* Ta2N (space group P-3m1): r²SCAN theoretical density 15.59 g/cm^3, signed distance to the hull of all other phases (positive above) 122 meV atom⁻¹, E_coh 7.81 eV atom⁻¹, density of states at the Fermi energy 0.37 per eV per atom; vs lab value: Ta2N (P63/mmc): cohesive energy = 7.98 eV per atom (atomization enthalpy at 298 K, thermochemical cycle); Ta2N (hexagonal L'3, P63/mmc): density = 15.86 g/cm³ (X-ray density)
* MgNa2O4Si (space group Pc, monoclinic): crystal optics for second-harmonic generation (r2SCAN's bands, shifted to HSE06's gap) shortest wavelength generated by phase-matched frequency doubling 674 nm, birefringence at 1064 nm 0.010
* CuNaSe (space group P6_3/mmc, hexagonal): r2SCAN+rVV10 net magnetic moment μ 0.00 μB per atom
* ZnCN2 (space group R3m): r²SCAN pressure coefficient dν/dP of the highest optical mode at Γ 9.38 cm⁻¹ per GPa, Grüneisen parameter γ of the highest Γ-point mode 0.38, dω/dP of the highest Raman-active mode 9.38 cm⁻¹ per GPa, minimum Grüneisen parameter of zone-center modes above 50 cm⁻¹ -3.02, B (hydrostatic compression) 88 GPa, frequency of the highest optical mode at q = 0 neglecting LO–TO splitting 2160 cm^-1
* HNTi2 (space group P-42_1m, tetragonal): r²SCAN formation energy from the elements -1.18 eV atom⁻¹
* AuScSi (space group P-6m2, hexagonal): r²SCAN V/N 17.7 Å³ per atom; vs lab value: volume = 17.42 Å³/atom (diffraction)
* Ta4SiP (space group P4/mcc): GGA-PBEsol ωln 15.3 meV, intrinsic London penetration depth 63 nm, superconducting coherence length in the clean limit 91 nm, superconducting gap variation over the Fermi surface 58 %, λep⟨(ħω)²⟩ 257 meV²
* CoCuNb4 (space group P4/mcc, tetragonal): r²SCAN calculated energy band gap 0.00 eV
* I3Ir (space group C2/m, monoclinic): r2SCAN+rVV10 (remark: without LO-TO splitting) highest phonon wavenumber at q = 0 (without LO–TO splitting) 183 cm^-1
* AlCOSc (space group P-3m1, trigonal): r²SCAN (remark: without LO-TO splitting) highest phonon wavenumber at q = 0 (without LO–TO splitting) 741 cm^-1
* Hg4Te3Se (space group P-43m): r2SCAN+rVV10 formation energy from the elements -0.17 eV atom⁻¹
* AsMg2N3 (space group Cmc2_1, orthorhombic): HSE net magnetic moment μ 0.00 μB per atom
* Li3VO4 (space group P-43m): r²SCAN (remark: without LO-TO splitting) highest phonon wavenumber at q = 0 (without LO–TO splitting) 835 cm^-1; vs lab value: Li3VO4 (Pmn21): highest zone-centre phonon = 884 cm⁻¹ (powder, infrared absorption)
* AsH3O3 (space group R3c, rhombohedral): r2SCAN+rVV10 theoretical density 2.83 g/cm^3, signed distance to the hull of all other phases (positive above) 25 meV atom⁻¹, E_coh 3.78 eV atom⁻¹
* AgI2Tl (space group I4/mcm, tetragonal): r2SCAN+rVV10 largest principal effective mass of holes 1.03 m0, separation ΔE between the top valence band and the next lower band at the hole band edge 0.44 eV, closest approach in energy of the next band to the lowest conduction band in the vicinity of the CBM 1.21 eV, minimum energy spacing between the highest and second-highest valence bands near the band edge 0.31 eV, larger of the average electron and hole effective masses 0.84 m0
* Bi4O7 (space group P-1): HSE calculated energy band gap 2.18 eV; vs lab value: band gap = 1.89 eV (optical gap quoted from earlier work)
* Br5SeZr2 (space group Amm2, orthorhombic): r²SCAN signed spin polarisation of the current (majority +, minority −) 0.0 %, min. plasma freq. over all directions 0.12 eV, highest plasma energy ħω_p calculated with r2SCAN 3.27 eV, resistivity–mean free path product 74.5 10⁻¹⁶ Ω m², product of bulk resistivity and mean free path along the most favourable axis 24.9 10⁻¹⁶ Ω m², rms Fermi velocity 5.43 10⁵ m/s
* F4HgRb2 (space group I4/mmm, tetragonal): r2SCAN+rVV10 net magnetic moment μ 0.00 μB per atom
* CsSbSe2 (space group C2/c, monoclinic): r2SCAN+rVV10 theoretical density 4.32 g/cm^3, signed distance to the hull of all other phases (positive above) 36 meV atom⁻¹, E_coh 3.06 eV atom⁻¹; vs lab value: CsSbSe2 (P21/c): density = 4.92 g/cm³ (direct density measurement)
* BH6KRb2 (space group P3m1, trigonal): r2SCAN+rVV10 net magnetic moment μ 0.00 μB per atom
* OPb3Zr5 (space group P6_3/mcm, hexagonal): r²SCAN net magnetic moment μ 0.00 μB per atom
* Bi3CuMg2Pd3 (space group P3m1, trigonal): r2SCAN+rVV10 V/N 21.1 Å³ per atom
* BiKO2 (space group C2/c, monoclinic): HSE V/N 19.7 Å³ per atom; vs lab value: volume = 18.92 Å³/atom (diffraction)
* MoO3 (space group Ama2, orthorhombic): r²SCAN formation energy from the elements -2.05 eV atom⁻¹; vs lab value: MoO3 (Pnma): formation enthalpy = -1.95 eV/atom
* NZr3 (space group P6_322, hexagonal): GGA-PBEsol electrical resistivity at 300 K 52.5 micro-ohm cm
* As3LiZn4 (space group Ibca, orthorhombic): r²SCAN net magnetic moment μ 0.00 μB per atom
* MoNbS4 (space group Pm, monoclinic): r2SCAN with spin-orbit coupling r2SCAN average energy separation of spin-split bands at the Fermi level 68 meV
* ClIZn (space group I2_12_12_1, orthorhombic): DD-r2SCANH with spin-orbit coupling DD-r2SCANH minimum direct gap minus fundamental gap 0.00 eV
* Na2S2 (space group P2_1/c, monoclinic), temperature: 300: Boltzmann equation in r2SCAN mean phonon thermal conductivity at 300 K calculated with the r2SCAN functional 1.59 W m⁻¹ K⁻¹
* CdI6MgRb2 (space group Fm-3m, cubic): r2SCAN+rVV10 largest principal effective mass of holes 1.12 m0, separation ΔE between the top valence band and the next lower band at the hole band edge 0.00 eV, closest approach in energy of the next band to the lowest conduction band in the vicinity of the CBM 3.14 eV, minimum energy spacing between the highest and second-highest valence bands near the band edge 0.00 eV, energy of the lowest opposite-spin conduction state above the conduction band minimum 0.00 eV, energy separation between the VBM and the opposite-spin valence band edge 0.00 eV
* D022 Al3Nb: r²SCAN V/N 15.7 Å³ per atom
* B2Rh2Ta (space group P3_1, trigonal): r²SCAN V/N 11.2 Å³ per atom